* TlGaSSe (P3m1, trigonal): PBE+D3(BJ) lattice constant a 3.848 Å, lattice constant c 15.96 Å, density 6.250 g/cm³, mean distance to the nearest neighbour 2.537 Å, mean spacing of the layers 7.979 Å
* TiGeO4 (C2/c, monoclinic), substitutional vanadium on the Ti site, 1/4 substitution: r²SCAN lattice constant a 6.639 Å, lattice constant b 10.15 Å, lattice constant c 4.705 Å, mean distance from the doped site to its 8 nearest neighbours 2.081 Å, change in volume per atom -1.221 %
* Ga3P2As (Cm, monoclinic), substitutional Se on the As site (SeAs) (site 2 of 2), 1/6 substitution: r²SCAN lattice constant a 12.93 Å, lattice constant b 3.909 Å, lattice constant c 11.09 Å, mean distance from the doped site to its 4 nearest neighbours 2.542 Å, change in volume per atom 0.472 %
* AgCu2Al2 (R3m), Ga substituting for Al (next to 3 Ag, 6 Al and 3 Cu), 1 in 14: GGA-PBE lattice constant a 2.829 Å, lattice constant c 31.89 Å, mean distance from the doped site to its 12 nearest neighbours 2.789 Å, change in volume per atom 0.180 %
* chalcopyrite cadmium germanium arsenide: r²SCAN lattice constant a 5.991 Å, lattice constant c 11.28 Å; vs experimental value: a = 5.943 Å
* RbLuS2 (R-3m, rhombohedral): r²SCAN lattice constant a 3.979 Å, lattice constant c 22.92 Å; vs experimental value: a = 3.973, c = 22.818 Å (diffraction)
* TiGeSi (C2/c): GGA-PBE lattice constant a 4.934 Å, lattice constant b 8.469 Å, lattice constant c 4.996 Å, density 5.428 g/cm³, mean distance to the nearest neighbour 2.589 Å, β of the conventional cell 119.4 °
* GeSi2N4 (P21/m, monoclinic), substitutional C on the N site (CN) (site 2 of 4), 1/16 substitution: GGA-PBEsol lattice constant a 7.771 Å, lattice constant b 2.986 Å, lattice constant c 7.770 Å, mean distance from the doped site to its 3 nearest neighbours 1.841 Å, change in volume per atom 1.239 %
* Y2Sc2InN5 (C2/m, monoclinic): GGA-PBEsol lattice constant a 10.99 Å, lattice constant b 3.320 Å, lattice constant c 8.056 Å
* Sb4SSe3Te2 (P1, triclinic): rev-vdW-DF2 lattice constant a 4.120 Å, lattice constant b 7.134 Å, lattice constant c 9.939 Å
* TaWS2Se2 (P3m1, trigonal): r²SCAN+D3(BJ) lattice constant a 3.310 Å, lattice constant c 12.65 Å
* Sc4Ti3O12 (R-3, rhombohedral): GGA-PBE lattice constant a 5.219 Å, lattice constant c 26.35 Å, density 4.131 g/cm³, mean distance to the nearest neighbour 2.002 Å, mean distance from Ti to its 6 nearest neighbours 1.985 Å
* Hf2Ti4C3N3 (Cm, monoclinic): r²SCAN lattice constant a 10.29 Å, lattice constant b 3.109 Å, lattice constant c 8.798 Å
* Bi2Sb4Te9 (Cm, monoclinic): r²SCAN+D3(BJ) lattice constant a 20.91 Å, lattice constant b 4.315 Å, lattice constant c 14.40 Å, density 6.784 g/cm³, mean distance to the nearest neighbour 3.039 Å, β of the conventional cell 129.3 °
* shandite-type Ni3Sn2S2, substitutional Cl on the S site (ClS), 1/8 substitution: GGA-PBEsol lattice constant a 5.435 Å, lattice constant c 13.08 Å, mean distance from the doped site to its 3 nearest neighbours 2.237 Å, change in volume per atom 0.794 %
* RuFe2Ni (P4/mmm, tetragonal): GGA-PBEsol lattice constant a 2.979 Å, lattice constant c 5.206 Å, density 9.757 g/cm³, mean distance to the nearest neighbour 2.445 Å, mean distance from Ru to its 10 nearest neighbours 2.543 Å